With vdW-DF-cx, we obtain for B6BrK3O10 (No. 160) a heat of formation of -2.43 eV/atom.
With r2SCAN+D3, we obtain for demicheleite-(Cl) (BiClS) a heat of formation of -0.82 eV/atom. In experiments on it, the formation enthalpy is -207.5 kJ/mol (powder, 298 K, decomposition pressure measurements).
Calculations on Au2Lu (No. 139) with r2SCAN+D4 yield a heat of formation of -0.92 eV/atom.
Calculations on CrB-type NiZr with BEEF-vdW yield a heat of formation of -0.47 eV/atom. When NiZr (Cmcm) is measured, the formation enthalpy is -0.523 eV per atom (give or take 0.016, by direct synthesis calorimetry).
Calculations on rock-salt CTi (No. 225) with rev-vdW-DF2 yield a heat of formation of -0.94 eV/atom. Measurements on it find a formation enthalpy of -43.9 kcal/mol (B1, 298 K).
Calculations on PdTe2 (No. 164) with PBEsol yield a heat of formation of -0.37 eV/atom. As measured, PdTe2 (P-3m1) has a formation enthalpy of -75.75 kJ/mol, or -0.2617 eV/atom (298.15 K, solution calorimetry).
With rev-vdW-DF2, we obtain for InTe (Fm-3m) a heat of formation of -0.30 eV/atom. Measurements on InTe (I4/mcm) find a formation enthalpy of -71.2 kJ/mol (298.15 K, direct synthesis in a calorimetric bomb).
With HSEsol, we obtain for B6Yb (No. 221) a heat of formation of -0.43 eV/atom.
With r2SCAN+D3, we obtain for FeSi-type OsSi a heat of formation of -0.42 eV/atom. When it is measured, the formation enthalpy is -65.2 kJ/mol, or -0.338 eV/atom (298 K).
With revPBE+D3, we obtain for TiFe (Pm-3m) a heat of formation of -0.48 eV/atom. Experiment gives TiFe (Pm-3m) a formation enthalpy of -45 kJ/mol, or -0.233 eV per atom (at 298 K, by solution calorimetry).
Calculations on KS8Sb5 (No. 7) with HSEsol yield a heat of formation of -0.44 eV/atom.
Calculations on rutile F2Mn (No. 136) with PBE+D3 (remark: D3 may have made this false) yield a heat of formation of -2.37 eV/atom. When it is measured, the formation enthalpy is -190 kcal/mol (298 K).
Calculations on CsH2O4P (No. 11) with r2SCAN+D3 yield a heat of formation of -1.99 eV/atom. Experiment gives it a formation enthalpy of -2.027 eV/atom (298 K).
With r²SCAN, we obtain for ilmenite NiO3Ti a heat of formation of -2.49 eV/atom. In the lab, it shows a formation enthalpy of -287.35 kcal/mol (298 K).
With optB86b-vdW, we obtain for rock-salt ThN (Fm-3m) a heat of formation of -1.75 eV/atom. As measured, ThN (Fm-3m) has a formation enthalpy of -90.6 kcal/mol (298 K, derived using literature Th3N4 formation enthalpy and assumed heat capacity change, N2 equilibrium pressure).
Calculations on D8₈ Mn5Si3 with r²SCAN yield a heat of formation of -0.38 eV/atom. When Mn5Si3 (P63/mcm) is measured, the formation enthalpy is -48 kcal/mol (D88, 298 K).
Calculations on fluorite CdF2 with revPBE yield a heat of formation of -2.07 eV/atom. Experiment gives it a formation enthalpy of -700.4 kJ/mol, or -2.42 eV/atom (298 K, fluorine bomb calorimetry).
With revPBE+D3, we obtain for alpha-BaZn2As2 (Pnma) a heat of formation of -0.65 eV/atom.
Calculations on Mn3Al2Si3O12 (Ia-3d) with r2SCAN+rVV10 yield a heat of formation of -2.85 eV/atom. In experiments on it, the formation enthalpy is -2.951 eV/atom (polycrystal).
With LDA, we obtain for rock-salt HRb a heat of formation of -0.28 eV/atom. As measured, it has a formation enthalpy of -52.3 kJ/mol (powder, tabulated standard enthalpy of formation).
With B3LYP, we obtain for monoclinic As2Zn a heat of formation of -0.25 eV/atom. Measurements on it find a formation enthalpy of -7.6 kcal/mol (298 K).
With r²SCAN, we obtain for K2O3Si (No. 14) a heat of formation of -2.54 eV/atom. Measurements on K2O3Si (phase not stated) find a formation enthalpy of -2.644 eV/atom (298 K).
Calculations on Ba9SrTi10O30 (P4) with r2SCAN+D4 yield a heat of formation of -3.46 eV/atom.
With PBE, we obtain for α-CdO4S (No. 31) a heat of formation of -1.34 eV/atom. Measurements on it find a formation enthalpy of -935 kJ/mol (298 K).